DFT results

crystal & symmetry & system & experimental value & functional & calculated minimum direct band gap [eV] \\
\hline
indium aluminum arsenide (In$_{3}$AlAs$_{4}$) & Cm, no. 8 & -1.5% (001) biaxial strain, out-of-plane dimension fixed & - & HSE06@PBE & 1.020 \\
GeSi3O8 & Pmmm & - & - & GW (G0W0@PBEsol) & 6.669 \\
sodium lithium niobium oxide (NaLiNb$_{2}$O$_{6}$) & R3, no. 146 & uniaxial [0001] strain of -2.4%, laterally clamped & - & HSE06@PBE & 5.260 \\
Ge$_{2}$TeSe & Pmc2$_{1}$, no. 26 & - & - & hybrid DFT (HSE06) & 0.962 \\
B-Ta$_{2}$O$_{5}$ & C2/c, no. 15 & under +4.5% shear between [001] and [010] & unstrained Ta2O5 (Amm2): band gap = 4.0 eV (powder, diffuse reflectance) & r2SCAN+rVV10 & 3.804 \\
rock-salt CaTe & Fm$\bar{3}$m, no. 225 & - & - & RPBE & 2.958 \\
InBP$_{2}$ & P$\bar{4}$m2, no. 115 & - & - & HSE06@PBE & 1.155 \\
dolomite CaMgC2O6 & R-3 & - & - & PBE0@PBE & 8.533 \\
In$_{4}$P$_{3}$As & Cm, no. 8 & - & - & PBEsol+D3 & 0.288 \\
GeSi$_{2}$ & I$\bar{4}$m2, no. 119 & - & - & HSE06@PBE & 1.130 \\
NaCl-type NaH & - & -1.5% equibiaxial strain in (001) & - & HSE06@PBE & 5.861 \\
Tl2ClBr & P4mm & - & - & HSEsol & 2.659 \\